DFT results

MACE-MPA-0 (machine-learned potential) gives a neutral O vacancy (next to 1 Ta) in Sr2TaO4 in I4/mmm, No. 139 (35-atom host supercell, chemical potentials taken from the elemental phases) a formation energy of 6.03 eV.
DFT (r2SCAN) predicts that Ba2Ga3Al4Ge in P-4m2, No. 115 has a lattice constant a of 4.602 Å, a lattice constant c of 10.75 Å, a density of 4.846 g/cm³, a mean distance to the nearest neighbour of 2.827 Å and a mean distance from Ge to its 4 nearest neighbours of 2.656 Å.
DFT (r2SCAN) predicts that a neutral Zn vacancy (12-fold site) in CaZn2 in P63/mmc (36-atom cell) has a density of states within about 0.4 eV of the Fermi level of 0.435 states/eV per atom.
r2SCAN50 predicts that TaNb3N4 in Amm2 (remark: doubtful: the k-mesh, or the interpolation on it, may be too coarse) has a theoretical widest gap near the Fermi level of 1.657 eV and a theoretical gap between filled and empty levels of 1.657 eV.
DFT (PBEsol) gives a neutral Cu antisite on the Sr site in SrCu3O4 in P4/mmm, No. 123 (32 atoms per supercell) a density of states within about 0.4 eV of the Fermi level of 0.398 states/eV per atom, a spin polarisation near the Fermi level of 10.28 %, a net spin moment of the cell of 1.732 μB and a largest spin moment on one atom of 0.283 μB.
WC predicts that a thin (10-10)-oriented layer of TaPd3 (approximately 14 Å in thickness, {10-10}-oriented in the parent hexagonal frame, nickel in place of the outermost palladium) has a theoretical band gap of 0.00 eV.
MACE-MPA-0 (machine-learned potential) predicts that the (001) surface of CoPd2 in I4/mmm (11.1 Å film) has a surface energy of 1.35 J/m2.
DFT (PBEsol) predicts that Ag at the Bi position in Zr6RhBi2 in P-62m, No. 189 (1 of 6 replaced) has a substitution energy of 1.62 eV.
DFT (LDA) gives the (101) surface of ZrTa5Nb4 in P4/mmm (9.7 Å film) a density of states within about 0.2 eV of the Fermi level of 1.116 states/eV per atom.
hybrid DFT (HSE06) predicts that a neutral Mg vacancy (11-fold site) in Mg5RhAg in P4/mmm, No. 123 (28 atoms per supercell) has a density of states within about 0.4 eV of the Fermi level of 0.333 states/eV per atom.
hybrid DFT (HSE06) gives As at the S position (site 1 of 2) in CBTS in P3121, No. 152 (1 of 12 replaced) a theoretical widest gap near the Fermi level of 1.083 eV and a theoretical gap between filled and empty levels of 0.000 eV. Experimentally, undoped BaCu2SnS4 (P3221) has a band gap of 1.96 eV (powder).
DFT (r2SCAN) predicts that Pt substituting for Ir (site 2 of 2) in MoIr2 in Pnma (1 in 16) has a density of states within about 0.4 eV of the Fermi level of 0.540 states/eV per atom.
DFT (r2SCAN) gives Sb at the Bi position (9-fold site) in Ba7Bi3O2 in I4/mmm, No. 139 (1 of 6 replaced) a lattice constant a of 5.372 Å, a lattice constant c of 29.44 Å, a mean distance from the doped site to its 9 nearest neighbours of 3.700 Å and a change in volume per atom of -0.407 %.
HSE06+D3 gives a nanosheet of TiSn3S3Se5 in Pm, No. 6 (2-layer slab) a theoretical smallest direct gap of 0.947 eV.
hybrid DFT (HSE06) predicts that neutral interstitial F in sodium hexafluorogallate in R-3, No. 148 (30 atoms per supercell) has a theoretical widest gap near the Fermi level of 4.869 eV, a theoretical gap between filled and empty levels of 3.438 eV, a net spin moment of the cell of 1 μB and a largest spin moment on one atom of 0.660 μB.
HSEsol gives P at the N position (next to 6 Ta) in Ta3MoN2 in P3m1, No. 156 (1 of 8 replaced) (remark: doubtful: the cell isn't fully relaxed) a density of states within about 0.4 eV of the Fermi level of 0.439 states/eV per atom.
mBEEF gives a (100) slab of MoPt3 in I4/mmm, No. 139 (t_film = 3.9 Å) (remark: doubtful: it includes the strain energy of another functional's geometry) a surface energy of 2.40 J/m2.
hybrid DFT (HSE06) predicts that Ca at the Ba position (12-fold site) in BaHf2O5 in C2/m, No. 12 (1 of 6 replaced) has a lattice constant a of 18.28 Å, a lattice constant b of 4.080 Å, a lattice constant c of 9.785 Å and a change in volume per atom of -0.933 %.
DFT (r2SCAN) predicts that a (10-11) slab of Hf2C in R-3m, No. 166 (t_film = 11.1 Å) has a work function of 3.25 eV.
AM05 gives Ti3SiO8 in P2/m a theoretical widest gap near the Fermi level of 1.409 eV and a theoretical gap between filled and empty levels of 1.409 eV.
r2SCAN+SOC gives Sc2TiNbGe2 in P-4m2, No. 115 a volume of 18.7 Å³/atom.
LAK predicts that W6Si3CN2 in P2, No. 3 (remark: doubtful: it includes the strain energy of another functional's geometry) has a formation energy of 0.12 eV/atom.
optPBE-vdW predicts that a thin (110)-oriented layer of Cu4Al (~12 Å thick ({210} of the parent cubic lattice), outermost Cu replaced by Ni) has a work function of 4.65 eV.
SevenNet-l3i5 (machine-learned potential) gives a (111) slab of Sc6In2O in Fm-3m, No. 225 (t_film = 15.4 Å) a surface energy of 0.90 J/m2.